{"compound": "antiperovskite Mn3AlN", "method": "PET-OMat-S (machine-learned potential)", "mean atomic volume [Å^3/atom]": 10.7}
{"compound": "MnNi3Al2", "space_group": "No. 139", "system": "I4/mmm configuration, 67% heteroatomic pairs", "method": "PBEsol", "heat of formation [eV atom⁻¹]": -0.48}
{"compound": "MoVSeTe3", "space_group": "P3m1", "method": "LDA", "magnetization M [μ_B/atom]": 0.11}
{"compound": "Y2Sc4InN7", "space_group": "No. 8", "system": "-1.5% uniaxial deformation along [100]", "method": "LDA", "effective mass of electrons [m_0]": 0.34}
{"compound": "ordered Li2Mg0.5Zn0.5Si0.5Ge0.5O4", "space_group": "No. 6", "system": "under 3 GPa pressure", "method": "rigid-ion Morse (force field)", "mean atomic volume [Å^3/atom]": 10.3}
{"compound": "BP", "space_group": "No. 187", "method": "rev-vdW-DF2", "remark": "doubtful: the k-points may have missed a band edge, or a crossing of bands", "directional harmonic mean hole mass ⟨1/mh*⟩⁻¹ [m_0]": 0.368}
{"compound": "GeCrTe3", "system": "nanosheet, in-plane strain: +2.4%, biaxial", "method": "HSE06", "computed band gap [eV]": 1.19}
{"compound": "WN", "space_group": "No. 186", "system": "biaxial ε∥ = -2.4%, (0001) plane", "method": "PBE", "mean atomic volume [Å^3/atom]": 11.5, "measured": "unstrained WN (P-6m2): volume 10.23 Å³/atom (diffraction)"}